HSE run on O₆V₂Zn (space group C2), +0.75% (100) biaxial strain finished: calculated smallest direct gap = 4.192 eV [lab value: unstrained O6V2Zn (C2/m): smallest direct gap 2.6 eV (powder, diffuse reflectance)]
MACE-MPA-0 (machine-learned potential) run on NbTaTi (space group Imma) finished: modulus of rigidity (Hill average) = 33.03 GPa, VRH Young's modulus = 92.31 GPa, ν_VRH = 0.397, isotropic aggregate V_P = 4.421 km s⁻¹, polycrystalline transverse sound velocity = 1.825 km s⁻¹, Debye temperature from elastic wave velocities = 234.8 K [lab value: NbTaTi (alloy, Im-3m): Debye temperature 222 K (calorimetric, T³ term of normal-state heat capacity)]
PBEsol+D3 run on Ca₂CdMgO₄ (space group Cmmm) (remark: doubtful: it includes the strain energy of another functional's geometry) finished: Mg₃CdO₄–Ca₃CdO₄ mixing energy (Cmmm endmembers as reference) = 38.24 meV per atom
r²SCAN run on LaNiO₃ (space group Imma), [010]–[001] shear strain: +2.25% finished: N(E) within ~0.2 eV of E_F = 0.289 states/eV per atom, energy difference ΔE with respect to the unstrained lattice = 1.628 meV per atom, shear stress τ = 2.084 GPa
MACE-MPA-0 (machine-learned potential) run on Sc2GeTe (space group P63/mmc) finished: modulus of rigidity (Hill average) = 44.68 GPa, VRH Young's modulus = 109.3 GPa, single-crystal elastic constant C11 = 109.4 GPa, single-crystal elastic constant C12 = 32.52 GPa, single-crystal elastic constant C13 = 45.85 GPa, single-crystal elastic constant C33 = 132.2 GPa
MACE-MPA-0 (machine-learned potential) run on Co₂Ge₂La (space group I4/mmm) finished: average volume per atom = 17.2 Å³/atom
GGA-PBEsol run on GaAsSSe3 (space group P1) (remark: doubtful) finished: mean electronic dielectric constant ε_∞ = 9.644, static refractive index n(0) averaged over directions = 3.105
GGA-PBEsol run on HgMgS₃Zn (space group Cm) (remark: without LO-TO splitting) finished: maximum zone-center phonon frequency (no LO-TO splitting) = 350 cm⁻¹
r2SCAN+rVV10 run on S₈Sn₃Zr (space group R3̄m) finished: reciprocal of the direction-averaged inverse hole effective mass = 0.989 m₀
HISS run on VW (space group Cmmm) finished: N(E) within ~0.2 eV of E_F = 0.612 states/eV per atom, average v_F = 6.545 10⁵ m/s
RS-DDH run on Cl₆Rb₂Si (space group Fm3̄m) finished: calculated band-gap energy = 6.39 eV
GGA-PBEsol run on AgRhS₂ (space group R3̄m) finished: average volume per atom = 18.8 Å³/atom
HSE run on Cd₂Mg₂S₃Se (space group Pmm2), pressurized to 3 GPa finished: calculated smallest direct gap = 2.986 eV
LAK run on Mo₂Rh₃RuSi₂ (space group I4mm), under uniaxial strain of -1.6% in the [110] direction finished: N(E) within ~0.2 eV of E_F = 0.426 states/eV per atom
PET-MAD-S 1.6 (machine-learned potential) run on GePt₄Si₃ (space group Pm), under uniaxial strain of -2% in the [001] direction (remark: without LO-TO splitting) finished: maximum zone-center phonon frequency (no LO-TO splitting) = 382 cm⁻¹
PET-MAD-S 1.6 (machine-learned potential) run on AlInF4 (space group C2/c) finished: average volume per atom = 13.3 Å³/atom
DFT-LDA run on BaSrZrPdO6 (space group F-43m) finished: mean electronic dielectric constant ε_∞ = 6.454, static refractive index n(0) averaged over directions = 2.541, linear birefringence (e-ray index minus o-ray index) = 0.000
r²SCAN run on Hg₇PbSSe₇ (space group P3m1) (remark: without LO-TO splitting) finished: maximum zone-center phonon frequency (no LO-TO splitting) = 235 cm⁻¹
PET-MAD-S 1.6 (machine-learned potential) run on Cu3AsS4 (space group P-43m), +3% biaxial strain in the (111) plane finished: frequency of the lowest Γ-point optical mode (negative values denote imaginary frequencies) = 81.45 cm⁻¹
DFT-LDA run on Ba₄Pt (space group Pm3̄m) finished: N(E) within ~0.2 eV of E_F = 0.795 states/eV per atom
r2SCAN+SOC run on NbPd (space group Pmma) finished: average volume per atom = 16.2 Å³/atom
r²SCAN run on MoTe₆V₂ (space group C2/m), under uniaxial strain of -2.25% in the [010] direction finished: calculated band-gap energy = 0.00 eV
DFT-LDA run on Nb₃O₈W (space group Pm3̄m), under uniaxial strain of +0.8% in the [111] direction finished: N(E) within ~0.4 eV of E_F = 1.017 states/eV per atom, energy difference ΔE with respect to the unstrained lattice = 0.243 meV per atom, uniaxial normal stress (compression negative) = 1.141 GPa
r²SCAN run on AlBa₂NbO₆ (space group Fm3̄m), under uniaxial strain of +2% in the [111] direction finished: frequency of the lowest Γ-point optical mode (negative values denote imaginary frequencies) = 130.4 cm⁻¹, mean electronic dielectric constant ε_∞ = 4.529, static refractive index n(0) averaged over directions = 2.128, linear birefringence (e-ray index minus o-ray index) = 0.009